Simulation summary

| compound | symmetry | system | theory | remark | result | experiment |
|---|---|---|---|---|---|---|
| hexagonal ZnTe | P6_3mc, No. 186 | (10-10) in-plane biaxial strain of -1.2% | DFT (PBEsol) | - | static dielectric constant 10.9 | unstrained ZnTe (F-43m): static permittivity = 9.7 |
| FrRbAg2Te2 | P-3m1 | - | DFT (PBEsol) | - | electron effective mass m* 0.06 m_0 | - |
| Ta6C3N | R3, No. 146 | - | MACE-MPA-0 (machine-learned potential) | - | lowest ω_opt(Γ) (< 0 if imaginary) 108.5 1/cm | - |
| MgBaOS | P6_3mc, No. 186 | - | PBEsol+U | - | elastic stiffness constant C13 42.19 GPa; elastic stiffness constant C33 77.01 GPa; elastic stiffness constant C44 29.24 GPa; VRH Poisson's ratio 0.314; longitudinal wave velocity of the polycrystalline aggregate 4.795 km/s; shear sound speed (polycrystalline) 2.499 km/s | - |
| PdCa2O4 | Cmmm, No. 65 | - | SCAN+rVV10 | - | electron effective mass m* 1.26 m_0 | - |
| RhIr3Cr4 | I4/mmm, No. 139 | - | HSE06 hybrid DFT | - | cell volume per atom 12.6 Å³/atom | - |
| TaPt | Cmcm | -3% biaxial strain in the (010) plane | r2SCAN+SOC | doubtful | strain energy per atom 40.75 meV per atom | - |
| Sn2CP4 | Aea2, No. 41 | - | vdW-DF2 | - | cell volume per atom 28.9 Å³/atom | - |
| Ni2TiSi | P6_3/mmc, No. 194 | - | r2SCAN-L | - | calculated bandgap 0.00 eV | - |
| Ga2Al4Sb3As3 | Pmm2 | - | DD-RSH-CAM | - | calculated direct gap E_g,dir 1.439 eV | - |
| 15R-ZnS | - | (0001) in-plane biaxial strain of +1.5% | r2SCAN+D4 | - | cell volume per atom 19.8 Å³/atom | unstrained ZnS (15-layer polytype, R3m): volume = 19.85 Å³/atom (diffraction) |
| ordered SnS1.5Se0.5 | Ima2, No. 46 | -3% biaxial strain parallel to (001), zero out-of-plane strain | r2SCAN meta-GGA | - | strain energy per atom 15.73 meV per atom; average in-plane stress (tensile positive) -3.657 GPa | - |